Computed values

| Formula | Space group | Case | measured | Method | Remark | Result |
|---|---|---|---|---|---|---|
| Li3TaSe2Te2 | Cc | - | - | r²SCAN | doubtful | hole effective mass mh* harmonically averaged over directions 1.225 m0 |
| ScIn2GaO6 | R3 | - | - | MACE-MPA-0 (machine-learned potential) | - | average volume per atom 12.0 Å3/atom |
| HfSeTe | #12 | Cm site ordering, fraction of unlike pairs = 58% | - | r²SCAN | - | electronic density of states near the Fermi level (within about 0.4 eV) 0.121 states/eV per atom |
| LaSO | Cmce | -2.25% biaxial strain in the (001) plane, other dimensions held | - | PET-OMAD-S (machine-learned potential) | - | E_strain 11.17 meV atom⁻¹; mean in-plane stress (negative in compression) -3.942 GPa |
| Mg2ZnCl6 | C2/m | +1% biaxial strain in the (001) plane | - | MACE-MPA-0+D3(BJ) (machine-learned potential) | - | E_strain 1.272 meV atom⁻¹; mean in-plane stress (negative in compression) 0.928 GPa |
| cesium copper trichloride | #20 | (001)-plane biaxial strain: -0.5% | unstrained CsCuCl3 (P6122): volume = 26.94 Å³/atom (diffraction) | SevenNet-0 (machine-learned potential) | - | average volume per atom 28.7 Å3/atom |
| kagome LuMn6Sn6 | #191 | ferromagnetic (0001) planes stacked antiferromagnetically | - | GGA-PBE | - | average volume per atom 17.9 Å3/atom |
| Cd5HgS3Te3 | P3m1 | - | - | B3LYP | - | calculated Eg 0.74 eV |